Q: What does PBEsol0 give for Ni2Mo3O8 in P6_3mc?
A: The computed largest energy gap near the Fermi level is 3.571 eV, the computed energy of the lowest unoccupied state relative to the highest occupied state is 3.571 eV and the max. atomic spin moment m_s is 1.739 μ_B.
In the lab, it shows a band gap of 1.7 eV (polar hexagonal A2Mo3O8 (kamiokite type), single crystal, optical transmittance) and an ordered moment of 1.1 μB (hexagonal, polar honeycomb M2Mo3O8 type, single crystal, for Ni, 2 K, single-crystal neutron diffraction).

Q: What does HSE06 give for C substituting for Si (7-fold site) in Fe3Al2Si3 in P-1 (4.17% C)?
A: The computed largest energy gap near the Fermi level is 1.066 eV and the computed energy of the lowest unoccupied state relative to the highest occupied state is 1.066 eV.
Experiment gives undoped Fe3Al2Si3 (P-1) a band gap of 0.18 eV (polycrystal, Arrhenius plot of resistivity).

Q: What does DD-r2SCANH give for SrCa2N2 in P-3m1?
A: The computed largest energy gap near the Fermi level is 3.198 eV and the computed energy of the lowest unoccupied state relative to the highest occupied state is 3.198 eV.

Task: estimate the DD-r2SCANH result for Se(O) (site 8 of 8) in SiO2 in P1 (sublattice concentration 1/40).
Answer: computed largest energy gap near the Fermi level 8.507 eV and computed energy of the lowest unoccupied state relative to the highest occupied state 8.507 eV
When undoped SiO2 (quartz, P3121) is measured, the band gap is 9.0 eV (approximate).

Task: estimate the GW (G0W0 from HSE06) result for a neutral Ga-on-In antisite (site 2 of 2) in In2GaAl3Sb6 in P1 (36-atom cell).
Answer: computed largest energy gap near the Fermi level 1.295 eV and computed energy of the lowest unoccupied state relative to the highest occupied state 1.295 eV

Q: What does PBEsol give for CdTiTeO6 in P312?
A: The computed largest energy gap near the Fermi level is 1.958 eV and the computed energy of the lowest unoccupied state relative to the highest occupied state is 1.958 eV.

Task: estimate the HSE06 result for Ni substituting for Ga in AgCd2GaS4 in Pmn21 (1 in 4).
Answer: computed largest energy gap near the Fermi level 1.204 eV, computed energy of the lowest unoccupied state relative to the highest occupied state 1.204 eV, total magnetic moment per cell 3 μ_B and max. atomic spin moment m_s 1.706 μ_B
Measurements on undoped AgCd2GaS4 (Pmn21) find a band gap of 2.15 eV (300 K).

Task: estimate the HSE06 result for Ba2CN2BrI in Cm.
Answer: computed largest energy gap near the Fermi level 4.920 eV and computed energy of the lowest unoccupied state relative to the highest occupied state 4.920 eV

Q: What does TASK give for Ru substituting for Si in SiN2 in Pa-3 (12.5% Ru)?
A: The computed largest energy gap near the Fermi level is 2.917 eV and the computed energy of the lowest unoccupied state relative to the highest occupied state is 0.000 eV.

Q: What does HISS give for orthorhombic BaSi2 in Pnma?
A: The computed largest energy gap near the Fermi level is 1.429 eV and the computed energy of the lowest unoccupied state relative to the highest occupied state is 1.429 eV.
In experiments on BaSi2 (Pnma), the band gap is 1.24 eV (diffuse reflectance).

Q: What does HSE06 give for Si substituting for Al (site 1 of 2) in GaAl5P6 in P31m (1 in 15)?
A: The computed largest energy gap near the Fermi level is 2.232 eV and the computed energy of the lowest unoccupied state relative to the highest occupied state is 0.000 eV.

Task: estimate the HSE12s result for Bi substituting for As (next to 3 Ga and 1 In) in InGaAs2 in Pmm2 (1 in 12).
Answer: computed largest energy gap near the Fermi level 0.486 eV and computed energy of the lowest unoccupied state relative to the highest occupied state 0.486 eV
When undoped Ga0.5In0.5As (alloy, F-43m) is measured, the band gap is 0.81 eV.

Task: estimate the PBEsol result for neutral Se(S) in LiSeAsS in Pm (periodic cell with 48 atoms).
Answer: computed largest energy gap near the Fermi level 0.304 eV and computed energy of the lowest unoccupied state relative to the highest occupied state 0.304 eV

Task: estimate the DD-r2SCANH result for Au(Zn) in wurtzite ZnO in P6_3mc (sublattice concentration 1/18) (remark: doubtful).
Answer: computed largest energy gap near the Fermi level 1.861 eV
As measured, undoped ZnO (P63mc) has a band gap of 3.2 eV (300 K).

Task: estimate the WC result for Se(Br) in KSrBr3 in R-3 (4.17% Se substitution).
Answer: computed largest energy gap near the Fermi level 3.208 eV and computed energy of the lowest unoccupied state relative to the highest occupied state 0.413 eV

Task: estimate the r2SCAN0 result for Ni(In) in h-YInO3 (sublattice concentration 1/6) (remark: doubtful: the moment doesn't fit the electron count, so bands are partly filled on this k-mesh).
Answer: computed largest energy gap near the Fermi level 2.391 eV, computed energy of the lowest unoccupied state relative to the highest occupied state 0.000 eV, total magnetic moment per cell 1.5 μ_B and max. atomic spin moment m_s 1.570 μ_B
Measurements on undoped YInO3 (P63cm) find a band gap of 3.8 eV (powder, diffuse reflectance edge).

Task: estimate the r2SCAN+rVV10 result for In8MgSe7 in P3m1 (dopants far apart).
Answer: computed largest energy gap near the Fermi level 0.213 eV and computed energy of the lowest unoccupied state relative to the highest occupied state 0.000 eV

Task: estimate the GW (G0W0 from r2SCAN) result for neutral v(O) (next to 1 Cd, 1 Mg and 2 Sn) in Mg3CdSn2O8 in C2/m (periodic cell with 28 atoms).
Answer: computed largest energy gap near the Fermi level 2.384 eV and computed energy of the lowest unoccupied state relative to the highest occupied state 2.384 eV

Q: What does DD-r2SCANH give for neutral v(S) (site 1 of 6) in NaYP2S6 in P-1 (periodic cell with 40 atoms)?
A: The computed largest energy gap near the Fermi level is 3.785 eV and the computed energy of the lowest unoccupied state relative to the highest occupied state is 3.785 eV.

Q: What does mBEEF give for Cu substituting for Si in Mg2SiO4 in Cmc21 (1 in 6)?
A: The computed largest energy gap near the Fermi level is 4.678 eV and the computed energy of the lowest unoccupied state relative to the highest occupied state is 0.534 eV.
In experiments on undoped Mg2SiO4 (forsterite, Pnma), the band gap is 8.7 eV (300 K, normal-incidence specular reflectance).

Task: estimate the HSE06 result for Ga(Nb) in wolframite InNbO4 (sublattice concentration 1/4).
Answer: computed largest energy gap near the Fermi level 2.579 eV, computed energy of the lowest unoccupied state relative to the highest occupied state 2.075 eV, total magnetic moment per cell 2 μ_B and max. atomic spin moment m_s 0.841 μ_B

Q: What does optPBE-vdW give for Ge(O) (site 1 of 3) in α-MoO3 (4.17% Ge substitution) (remark: doubtful)?
A: The computed largest energy gap near the Fermi level is 1.125 eV.
Experimentally, undoped MoO3 (orthorhombic alpha-MoO3, Pnma) has a band gap of 3.2 eV.

Q: What does r2SCAN give for neutral v(F) in Rb2TeO2F4 in I4/m (periodic cell with 36 atoms)?
A: The computed largest energy gap near the Fermi level is 1.538 eV and the computed energy of the lowest unoccupied state relative to the highest occupied state is 1.538 eV.

Task: estimate the PBEsol result for neutral S(i) in RaHfS3 in Amm2 (periodic cell with 30 atoms).
Answer: computed largest energy gap near the Fermi level 0.488 eV and computed energy of the lowest unoccupied state relative to the highest occupied state 0.000 eV